DFT results

* molybdite (molybdenum trioxide), Ag on the Mo site, 12.5% Ag: rVV10 (remark: doubtful: the moment doesn't fit the electron count, so bands are partly filled on this k-mesh) calculated widest gap near the Fermi level 0.417 eV, calculated gap between filled and empty levels 0.000 eV; vs experiment: undoped MoO3 (orthorhombic alpha-MoO3, Pnma): band gap 3.2 eV
* enargite-type copper selenophosphate, Hg on the Cu site (site 1 of 2), 1 in 12: hybrid DFT (HSE06) calculated widest gap near the Fermi level 0.655 eV, calculated gap between filled and empty levels 0.000 eV; vs experiment: undoped Cu3PSe4 (Pmn21): band gap 1.35 eV (optical band gap)
* LiBa2ReN4 (space group P2_1/m): hybrid DFT (HSE06) calculated widest gap near the Fermi level 2.884 eV, calculated gap between filled and empty levels 2.884 eV
* CdZn3S2Se2 (space group P-4m2): DFT (r2SCAN) calculated widest gap near the Fermi level 1.805 eV, calculated gap between filled and empty levels 1.805 eV
* Al2S2Se (space group I4_1md): DFT (LDA) calculated widest gap near the Fermi level 2.696 eV, calculated gap between filled and empty levels 2.696 eV
* NbSe2Cl2 (space group P-1), W substituting for Nb, 1 in 6: MS0 calculated widest gap near the Fermi level 0.549 eV, calculated gap between filled and empty levels 0.340 eV
* 2H-silicon carbide (space group P6_3mc), Pd on the Si site, 1 in 24: GW (G₀W₀@HSE06) (remark: doubtful) calculated widest gap near the Fermi level 1.436 eV; vs experiment: undoped SiC (2H, P63mc): band gap 3.33 eV
* AcPtI, neutral Pt vacancy in a sheet, 24-atom cell: HISS calculated widest gap near the Fermi level 0.212 eV, calculated gap between filled and empty levels 0.212 eV
* ScBi2S4Br (space group C2/m): HSE12s (remark: doubtful: the step to a band edge, which was taken from another method's bands, may not hold here) calculated widest gap near the Fermi level 2.809 eV, calculated gap between filled and empty levels 2.809 eV
* Cd5B3O9Cl (space group Cm), neutral missing O atom (site 3 of 5), 36-atom cell: M08-HX calculated widest gap near the Fermi level 4.755 eV, calculated gap between filled and empty levels 4.755 eV
* AcZn2PN4 (space group I-42m), neutral He interstitial, 32-atom cell: LAK calculated widest gap near the Fermi level 2.259 eV, calculated gap between filled and empty levels 2.259 eV
* lithium niobate-type magnesium titanate, Br on the O site, 1 in 24: hybrid DFT (HSE06) calculated widest gap near the Fermi level 2.938 eV, calculated gap between filled and empty levels 1.764 eV, net spin moment of the cell 1 μB, largest spin moment on one atom 0.679 μB; vs experiment: undoped MgTiO3 (geikielite, R-3): band gap 3.7 eV
* chalcopyrite magnesium silicon phosphide: M11-L calculated widest gap near the Fermi level 1.873 eV, calculated gap between filled and empty levels 1.873 eV; vs experiment: band gap 2.34 eV (chalcopyrite, UV-vis-NIR transmittance)
* AgNb3O8 (space group Cm), As on the O site (site 7 of 8), 1 in 24: hybrid DFT (HSE06) (remark: doubtful: the moment doesn't fit the electron count, so bands are partly filled on this k-mesh) calculated widest gap near the Fermi level 1.405 eV, calculated gap between filled and empty levels 0.000 eV, net spin moment of the cell 0.501 μB, largest spin moment on one atom 0.091 μB
* gamma-indium monoselenide (space group R3m), Fe on the Se site (site 1 of 2), 1 in 14: DD-PBE0 (remark: doubtful) calculated widest gap near the Fermi level 1.100 eV, calculated gap between filled and empty levels 1.100 eV; vs experiment: undoped InSe (γ, R3m): band gap 1.29 eV
* LiTiNO (space group Pmmn), neutral Li vacancy, 32-atom cell: DFT (PBEsol) calculated widest gap near the Fermi level 1.223 eV, calculated gap between filled and empty levels 0.000 eV